Calculated properties

Task: estimate the r2SCAN result for Zr₃Ta₆C₇ (space group P3̄1m).
Answer: incompressibility 249 GPa

Task: estimate the r2SCAN result for AlV3Mo6S18 (space group P63/mmc).
Answer: incompressibility 66 GPa

Q: What does PBEsol give for Ta₅Rh₂₉Pt₆ (space group P6̄m2)?
A: The incompressibility is 291 GPa.

Q: What does r2SCAN give for Nb₅Rh₆Sb₆ (space group Cm)?
A: The incompressibility is 154 GPa.

Task: estimate the r2SCAN result for MnFeCo₂ (space group P4/mmm).
Answer: incompressibility 190 GPa

Task: estimate the r2SCAN result for NiPd3Si4 (space group Pmc21).
Answer: incompressibility 168 GPa

Q: What does r2SCAN give for Y₂Bi₁₂GeRuO₂₄ (space group R3̄)?
A: The incompressibility is 67 GPa.

Q: What does r2SCAN give for NiHf₁₁O₂₄ (space group P1̄)?
A: The incompressibility is 223 GPa.

Q: What does r2SCAN+rVV10 give for Pb₃Zr₂TiO₁₂ (space group Pc)?
A: The incompressibility is 132 GPa.

Q: What does r2SCAN give for Ca3Mg2WSi2O12 (space group I41/acd)?
A: The incompressibility is 124 GPa.

Q: What does r2SCAN give for Na2CuSbS4 (space group I-4)?
A: The incompressibility is 32 GPa.

Q: What does r2SCAN+rVV10 give for CsGa3Th3Te3 (space group C2/m)?
A: The incompressibility is 41 GPa.

Q: What does LDA give for Hf₂ZrSi₂Se (space group Pmmn)?
A: The incompressibility is 137 GPa.

Q: What does r2SCAN+rVV10 give for CsTa3Te3 (space group P21/m)?
A: The incompressibility is 29 GPa.

Task: estimate the r2SCAN result for MgNi18In4SnN6 (space group C2/m).
Answer: incompressibility 200 GPa

Task: estimate the r2SCAN result for Li₁₀Mg₉Ta₄O₂₄ (space group P1).
Answer: incompressibility 127 GPa

Q: What does r2SCAN give for Ti₄TaN₄ (space group I4/m)?
A: The incompressibility is 270 GPa.

Q: What does r2SCAN give for Zr4InN (space group P2/m)?
A: The incompressibility is 122 GPa.

Q: What does r2SCAN+rVV10 give for rhombohedral Sb₂Se₃ (space group R3̄m)?
A: The incompressibility is 36 GPa.
Measurements on Sb2Se3 (Pnma) find a bulk modulus of 30 GPa (powder, pressure-volume equation of state).

Task: estimate the r2SCAN result for Zn₂GaPN₄ (space group Pm).
Answer: incompressibility 195 GPa

Q: What does r2SCAN give for TaNi4Zn (space group F-43m)?
A: The incompressibility is 222 GPa.

Task: estimate the r2SCAN+rVV10 result for KHC2O (space group P-1).
Answer: incompressibility 41 GPa

Q: What does r2SCAN give for Sc3Hf2B4N3 (space group R-3m)?
A: The incompressibility is 227 GPa.

Task: estimate the r2SCAN result for Li₆Mg₆In₆Te₁₇Se (space group P1).
Answer: incompressibility 29 GPa

Task: estimate the r2SCAN result for Hf(CO₃)₂ (space group P2₁/c).
Answer: incompressibility 26 GPa

Task: estimate the r2SCAN result for quaternary Heusler MnCoNiSn (space group F4̄3m).
Answer: incompressibility 154 GPa

Task: estimate the r2SCAN+rVV10 result for rhombohedral ZnIn₂S₄ (space group R3m).
Answer: incompressibility 52 GPa

Task: estimate the r2SCAN+U result for GdCuO₃ (space group R3̄c).
Answer: incompressibility 186 GPa

Q: What does r2SCAN+U give for CsRb₃V₄F₁₂ (space group P6₃/mmc)?
A: The incompressibility is 37 GPa.

Q: What does r2SCAN give for Ru₇Nb₃O₂₀ (space group P2₁/m)?
A: The incompressibility is 236 GPa.

Q: What does r2SCAN give for Pt₃Sn₄Se₄ (space group P1)?
A: The incompressibility is 61 GPa.

Task: estimate the r2SCAN result for AlTi₃SiN₆ (space group P2₁/m).
Answer: incompressibility 201 GPa